Calculated properties

Formula & Symmetry & Case & Method & Remark & Result & lab value \\
\hline
orthorhombic SiS2 & - & under uniaxial strain of -1.5% in the [100] direction & PET-MAD-S 1.6+D3(BJ) (machine-learned potential) & without LO-TO splitting & ω_max(Γ) 627 1/cm & unstrained SiS2 (bulk chain structure of edge-sharing tetrahedra, Ibam): highest zone-centre phonon = 630 cm⁻¹ (Raman) \\
rock-salt CdS & Fm-3m & +1% biaxial strain in the (110) plane & LDA & - & lowest ω_opt(Γ) (< 0 if imaginary) 122.9 1/cm & - \\
CsBiIn2Br6 & R3 & - & AM05 & - & heat of formation -1.0 eV per atom & - \\
Pb2ZnO2Br2 & C2/m & - & LDA & - & volume per atom 20 Å^3/atom & - \\
ordered Mg0.5Zn1.5Ag & No. 191 & cell parameters taken from MgPd2Zn3 & rev-vdW-DF2 & - & density of states within about 0.2 eV of the Fermi energy 0.280 states/eV per atom & - \\
ordered AgIn2.5Al0.5 & No. 139 & - & MACE-MPA-0 (machine-learned potential) & - & heat of formation 0.1 eV per atom & - \\
ordered CaMgAu2Al0.5Ga0.5 & No. 21 & (010) plane strained biaxially by -3% & r2SCAN & without LO-TO splitting & ω_max(Γ) 344 1/cm & - \\
SrAl2C2 & P-3m1 & -0.5% biaxial strain in the (0001) plane & PBEsol & without LO-TO splitting & ω_max(Γ) 571 1/cm & - \\
Pd & Fm-3m & -1.6% biaxial strain in the (110) plane & EAM (force field) & - & volume per atom 15 Å^3/atom & unstrained Pd (Fm-3m): volume = 14.71 Å³/atom (diffraction) \\
RbKAgRhH6 & No. 156 & - & TASK & - & conduction-band effective mass 0.79 m₀ & - \\
VFeSb & No. 194 & - & HSE06 & doubtful & volume per atom 16 Å^3/atom & - \\
Zr2MgIn & No. 47 & cell parameters taken from Zr2ZnIn & HISS & - & density of states within about 0.2 eV of the Fermi energy 0.492 states/eV per atom; mean Fermi velocity ⟨vF⟩ 4.671 10⁵ m/s & - \\
RbMgTlF4 & No. 107 & (001) plane strained biaxially by -1.2% & LDA & - & theoretical band-gap energy 3.8 eV & - \\
Hf3CO2 & I4/mmm & on the lattice of Hf3CN2 & r2SCAN & - & mean nearest-neighbour distance 2.213 angstrom; ⟨dNN⟩ (O site, 6-fold coordination) 2.316 angstrom & - \\
NaC2S2 & No. 12 & - & HSE06 & - & theoretical Eg^dir 2.167 eV & - \\
SnGe4C & No. 119 & - & PBEsol & without LO-TO splitting & ω_max(Γ) 465 1/cm & - \\
ordered In0.25Ga0.75As & No. 25 & (010) plane strained biaxially by +1% & PBEsol & without LO-TO splitting & ω_max(Γ) 256 1/cm & - \\
Zr2S & P63/mmc & -0.75% uniaxial strain along [0001] & GFN1-xTB (tight binding) & - & density of states within about 0.2 eV of the Fermi energy 3.856 states/eV per atom; energy relative to the unstrained structure 0.110 meV/atom; applied uniaxial stress (σ > 0 for tension) -0.781 GPa & - \\
NaKS & No. 129 & - & HSE06 & - & theoretical Eg^dir 2.879 eV & - \\
SrTl & No. 221 & - & SCAN & without LO-TO splitting & ω_max(Γ) 83 1/cm & - \\
YNbSn & No. 129 & - & HSE06 & - & theoretical band-gap energy 0.0 eV & - \\
In6AlN7 & No. 160 & - & PBEsol & - & K0 142 GPa & - \\
Sr3Li2Mg2P4 & No. 164 & - & HSE06 & - & heat of formation -1.1 eV per atom & - \\
CaNiCu2 & No. 160 & - & HSE06 & - & lowest ω_opt(Γ) (< 0 if imaginary) 85.89 1/cm & - \\